cubic AlCoNbRu (space group #216)
functional: DFT-r2SCAN
D(E) averaged from about 0.2 eV below to about 0.2 eV above E$_F$: 0.356 states/eV per atom
mean carrier speed at the Fermi energy: 3.671 10⁵ m/s
spin polarization near the Fermi level: 98.68 %
G$_H$: 96.84 GPa
VRH Young's modulus: 252.5 GPa
C11: 305.1 GPa

gamma′-trinickel aluminide, under biaxial strain of +2% in the (001) plane, other dimensions fixed
functional: DFT-r2SCAN
D(E) averaged from about 0.2 eV below to about 0.2 eV above E$_F$: 0.603 states/eV per atom
mean carrier speed at the Fermi energy: 3.030 10⁵ m/s
spin polarization near the Fermi level: -64.79 %
maximum site-projected spin moment: 0.350 Bohr magnetons
strain energy: 10.79 meV per atom
⟨σ$_∥$⟩ (tension positive): 7.893 GPa
experiment: unstrained Ni3Al (cubic Cu3Au type (L1_2), Pm-3m): ordered moment 0.075 μB (for Ni, magnetisation)